Ba2OTe (P3m1) / hybrid DFT (HSE06) / computed direct gap E_g,dir: 2.018 eV; vs experiment: Ba2OTe (P4/nmm): band gap 2.93 eV (single crystal, optical absorption edge)
LiPd2Sn (Fm-3m, #225) / PW91 / computed band gap E_g: 0.00 eV
Mn5FeGe2 (Amm2, #38) / DFT (LDA) (remark: doubtful: it includes the strain energy of another functional's geometry) / heat of formation: -0.04 eV atom⁻¹
rhombohedral potassium hexafluoroarsenate (R-3, #148), uniaxial strain ε = +3% along [11-20] / DFT (PBE) / volume: 15.6 Å3/atom; vs experiment: unstrained KAsF6 (R-3): volume 14.17 Å³/atom (291 K, diffraction)
SrPbTiSnO6 (P42/mmc, #131) / mBJ / conduction-band effective mass: 0.40 m0
titanium orthosilicate (TiSiO4) (Cmmm, #65), in the unit cell of SnSiO4 / DFT (LDA) / computed band gap E_g: 0.92 eV
Cu6In3Al2GaO12 (P-31m, #162), -1% isotropic strain within the (0001) plane / PET-OMat-S (machine-learned potential) / E(ε) − E(0): 1.630 meV per atom / mean in-plane stress σ_∥ (positive = tensile): -2.164 GPa
Zr2HfO6 (P-3m1, #164) / DFT (PBE) / crystallographic density D_x: 7.627 g cm⁻³ / average nearest-neighbor distance ⟨d_NN⟩: 2.206 Å / lattice constant a: 3.606 Å / lattice parameter c: 8.834 Å / average nearest-neighbor distance at the 8-coordinate Hf site: 2.206 Å
V4S3Se2Te3 (P3m1, #156), in the unit cell of Mo4S3Se2Te3 / PBE+D3(BJ) / computed band gap E_g: 0.00 eV
Ni2GeSi (P21, #4) / MACE-MPA-0 (machine-learned potential) / heat of formation: -0.31 eV atom⁻¹
Y2Ga3N5 (R-3m, #166) / MACE-MPA-0 (machine-learned potential) / lowest optical phonon frequency at Γ (imaginary shown as negative): -183.8 1/cm
Ge3Si (P-3m1, #164), uniaxial strain ε = -0.8% along [0001] / Tersoff (force field) / lowest optical phonon frequency at Γ (imaginary shown as negative): 77.54 1/cm
Ge3Hf3N8 (P-6, #174) / DFT (LDA) / hole effective mass m_h* harmonically averaged over directions: 1.297 m0
GeSc2Te4 (Cmme, #67) / DFT (r2SCAN) (remark: doubtful: it includes the strain energy of another functional's geometry) / energy per atom referenced to the I-4m2 atomic arrangement: 8.609 meV per atom
aluminum niobate (AlNbO4) (Cmmm, #65) / DFT (LDA) (remark: without LO-TO splitting) / maximum zone-center phonon frequency (no LO-TO splitting): 838 1/cm
boron nitride (BN) (P63/mmc, #194), -0.5% isotropic strain within the (0001) plane / DFT (LDA) / volume: 8.6 Å3/atom; vs experiment: unstrained BN (P63/mmc): volume 9.04 Å³/atom (diffraction)
Si2GeSn (Pm, #6), +4.5% isotropic strain within the (010) plane / GFN1-xTB (tight binding) / E(ε) − E(0): 29.86 meV per atom / mean in-plane stress σ_∥ (positive = tensile): 3.386 GPa
VNb2O7 (Cm, #8) / DFT (r2SCAN) / magnetic moment: 0.10 μB/atom
Mn2CoPd (P4/mmm, #123) / DFT (PBE) / DOS near E_F (about ±0.2 eV): 0.464 states/eV per atom / mean magnitude of the group velocity on the Fermi surface: 3.750 10⁵ m/s / electron spin polarization in an energy window around E_F: 53.21 % / largest atomic spin magnetic moment: 3.529 Bohr magnetons
NaLaTi2O6 (P4/mmm) / DFT (PBEsol) / computed direct gap E_g,dir: 2.085 eV
BaSr2Cr2O7 (I4/mmm, #139) / PBE+U / magnetic moment: 0.33 μB/atom
SrBaZr2O6 (P4/mmm, #123), uniaxial strain ε = -0.75% along [100] / DFT (r2SCAN) / E(ε) − E(0): 0.863 meV per atom / longitudinal stress in uniaxial tension (+) or compression (−): -2.323 GPa
body-centered cubic sodium / DFT (PBE) / C44: 6.12 GPa / ν_H: 0.344; vs experiment: C44 4.19 GPa (cubic, single crystal, 299 K), Poisson's ratio 0.342 (bcc)
lithium gallate (LiGaO2) (P41212, #92) / DFT (PBEsol) / computed direct gap E_g,dir: 3.287 eV; vs experiment: LiGaO2 (Pna21): band gap 5.6 eV (powder, optical band gap)
tungsten trioxide (WO3) (Pm-3m, #221), -1% isotropic strain within the (110) plane / DFT (PBE) (remark: without LO-TO splitting) / maximum zone-center phonon frequency (no LO-TO splitting): 599 1/cm
Ge2BiGaTe5 (P3m1) / revTPSS / DOS near E_F (about ±0.2 eV): 0.375 states/eV per atom
In2GaAlSb4 (Pm, #6) / PET-OMAD-S (machine-learned potential) / volume: 31.6 Å3/atom
Si7Ge (P-43m, #215), -2.4% isotropic strain within the (001) plane / DFT (r2SCAN) / computed direct gap E_g,dir: 0.378 eV
ZrMoS4 (P-6m2, #187), +2% isotropic strain within the (0001) plane / vdW-DF2 (remark: doubtful) / DOS near E_F (about ±0.2 eV): 0.148 states/eV per atom
CdSnS3, two-dimensional structure, +1.5% in-plane biaxial strain / DFT (r2SCAN) / DOS near E_F (about ±0.2 eV): 0.316 states/eV per atom
L12 Pt3Ni (Pm-3m, #221) / DFT (PBEsol) / C44: 121.9 GPa / largest atomic spin magnetic moment: 0.710 Bohr magnetons / ν_H: 0.336 / longitudinal sound velocity v_l (polycrystalline): 4.596 km/s / polycrystalline transverse sound velocity: 2.283 km/s / Debye temperature (elastic): 316.6 K
VCr2Sn (Fm-3m, #225) / DFT (LDA) (remark: doubtful) / magnetic moment: 0.74 μB/atom